DFT results

| Formula | Symmetry | Case | Functional | Remark | Result | experimental value |
|---|---|---|---|---|---|---|
| CuTi4Al5 | P4/mmm, tetragonal | - | DFT-r2SCAN | - | mass density 4.197 g/cc; avg. NN distance rNN 2.745 Å; unit-cell edge length a 2.831 Å; cell length c 19.25 Å; ⟨d⟩ from the Cu site to its 12 NNs 2.654 Å | - |
| Mn7CuN2 | P4/mmm | - | DFT-PBEsol | doubtful | magnetic moment per atom 0.50 μ_B/atom | - |
| Ta2Ni3 | P4/nmm, tetragonal | biaxial ε∥ = -0.5%, (001) plane | SevenNet-l3i5 (machine-learned potential) | - | volume per atom 13.6 Å^3/atom | - |
| Ru5Ni2Si2Ge2 | P3m1, trigonal | - | DFT-PBEsol | - | E_form -0.24 eV atom⁻¹ | - |
| C3H6N10O3 | P1, triclinic | under 2 GPa pressure | r²SCAN+D3(BJ) | - | reciprocal of the direction-averaged inverse hole effective mass 1.783 m_0 | - |
| PdNiIn4 | P4/mmm, tetragonal | constrained to the PdAuIn4 lattice | DFT-r2SCAN | - | DOS near EF (about ±0.2 eV) 0.467 states/eV per atom | - |
| IrPd | I4_1/amd, tetragonal | - | DFT-HSE06 | - | lowest optical phonon frequency at Γ (imaginary shown as negative) 136.4 cm⁻¹ | - |
| ordered In0.5Al0.5P | P3m1, trigonal | - | DFT-r2SCAN | - | volume per atom 23.0 Å^3/atom | - |
| Ca2NiO4 | I4/mmm, tetragonal | ferromagnetic (101) planes stacked antiferromagnetically | DFT-HSE06 | doubtful: the run may have ended in a false, metastable or unconverged electronic or spin state | magnetic moment per atom 0.00 μ_B/atom | - |
| ilmenite-type ZnSnO3 | R-3, rhombohedral | uniaxial [0001] strain of -1% | PBEsol+D3 | - | theoretical minimum direct band gap 1.633 eV | unstrained ZnSnO3 (R-3): optical gap 3.7 eV (at an unstated temperature, by optical absorption) |
| Fr3YLu2S6 | C2/m, monoclinic | - | DFT-PBEsol | - | reciprocal of the direction-averaged inverse hole effective mass 0.549 m_0 | - |
| Bi2S2Te | R3m, rhombohedral | - | DFT (LDA) | - | theoretical minimum direct band gap 0.444 eV | - |
| SnHg3S4 | P-43m, cubic | - | r²SCAN+SOC | - | volume per atom 27.6 Å^3/atom | - |
| MgLaLuO4 | Aem2, orthorhombic | under 2 GPa pressure | DFT-r2SCAN | doubtful | reciprocal of the direction-averaged inverse hole effective mass 1.840 m_0 | - |
| SrCaSnPbTe4 | P2/m, monoclinic | uniaxial [010] strain of +1% | DFT-HSE06 | - | volume per atom 34.7 Å^3/atom | - |
| Nb2Co7 | C2/m, monoclinic | under 15 GPa pressure | mBEEF | - | DOS near EF (about ±0.2 eV) 1.031 states/eV per atom; near-EF spin polarization -48.95 %; maximum local spin moment 1.285 μ_B | - |